With DD-r2SCANH with spin-orbit coupling, we obtain for MgGa2SiN4 (Pmn21) a theoretical bandgap energy of 5.21 eV.

With DFT (r2SCAN), we obtain for Ti5Ni2Zn4 (I4/mmm, No. 139) (remark: the magnetic order is undecided) a magnetic moment per atom of 0.07 μB/atom.

With the study of a defect (r2SCAN, against HSE06's band edges, with one trapped carrier's self-interaction removed), we obtain for interstitial H in BaTiO3 (Amm2) a ΔEf of the defect at midgap under optimal growth conditions for its formation of 0.48 eV.

Calculations on AgCuCdSiS4 (I-4, No. 82) with hybrid DFT (HSE06) yield a ΔE for the lowest-energy site swap of two unlike atoms of 0.17 eV.

With r2SCAN+rVV10, we obtain for TlSe-type InGaTe2 (I4/mcm) an elastic shear modulus of 17 GPa and an elastic modulus of 41 GPa.

Calculations on MoFe14Co (Cmmm, No. 65) with DFT (r2SCAN) yield a calculated density of 8.22 g cm⁻³, an energy relative to competing phases of 53 meV atom⁻¹, a cohesive energy per atom of 4.71 eV atom⁻¹ and a total density of states (TDOS) at EF of 0.65 per eV per atom.

Calculations on CaCd7O8 (P-6m2, No. 187) with DFT (r2SCAN) yield an elastic shear modulus of 26 GPa and an elastic modulus of 73 GPa.

With r2SCAN+rVV10, we obtain for AgZn2AlO4 (Pmn21, No. 31) a calculated density of 5.67 g cm⁻³ and a cohesive energy per atom of 4.57 eV atom⁻¹.

With DFT (r2SCAN), we obtain for cubic silicon diarsenide a B0 of 90 GPa.

Calculations on V16CuGa7C8 (P-6m2, No. 187) (treated as non-magnetic) with DFT (r2SCAN) yield an average volume per atom of 11.7 Å^3/atom.

With RPBE, we obtain for AcAu4Zn6 (P-6m2) (remark: −1.80 eV on another face) a ΔE_OH* (RPBE) of -1.04 eV.

With DFT (r2SCAN), we obtain for the (11-21) surface plane of ScTa2O6 (P321, No. 150) a γ_surf of 1.19 J/m2.

Calculations on Sc3Fe7B2 (R-3m, No. 166) with DFT (r2SCAN) yield an elastic shear modulus of 89 GPa and an elastic modulus of 222 GPa.

Calculations on Sc2Fe3Ru (P63/mmc, No. 194) with DFT (r2SCAN) yield a theoretical bandgap energy of 0.00 eV.

Calculations on popovite (Cu5O2(AsO4)2) with r2SCAN+U yield an elastic shear modulus of 45 GPa and an elastic modulus of 115 GPa.

With DFT (r2SCAN), we obtain for Cu5S4 (I-42m, No. 121) a calculated density of 5.03 g cm⁻³, an energy relative to competing phases of 5 meV atom⁻¹, a cohesive energy per atom of 3.75 eV atom⁻¹ and a total density of states (TDOS) at EF of 0.65 per eV per atom.

With r2SCAN+rVV10, we obtain for Pt2CuSn4 (R-3m, No. 166) a heat of formation of -0.38 eV atom⁻¹.

With DFT (r2SCAN), we obtain for Ag16Cu8P8PoS31 (P1, No. 1) a magnetic moment per atom of 0.00 μB/atom.

With DFT (r2SCAN), we obtain for the neutral point defect v(Se) in HoAsSe (Pnma, No. 62) (remark: 4f moments left out) a ΔM_tot per vacancy of 0.00 μB.

Calculations on AgIn2AsS2 (I-4m2, No. 119) with r2SCAN+rVV10 yield an average volume per atom of 25.5 Å^3/atom.

With DFT (r2SCAN), we obtain for Cs2AlHF4 (P4/mmm, No. 123) an elastic shear modulus of 16 GPa and an elastic modulus of 39 GPa.

Calculations on TiSnSb (Fddd, No. 70) with DFT (r2SCAN) yield an average volume per atom of 21.8 Å^3/atom. Experimentally, it has a volume of 21.56 Å³/atom (diffraction).

Calculations on the (10-1) surface plane of Hf3ZrN2 (C2/m, No. 12) with the study of adsorption in HSE06 (starting from r2SCAN's structures) yield a hydrogen adsorption energy calculated with the HSE06 hybrid functional of -1.602 eV.

Calculations on CaZnSe2 (P-4m2, No. 115) with r2SCAN+rVV10 yield a heat of formation of -1.32 eV atom⁻¹.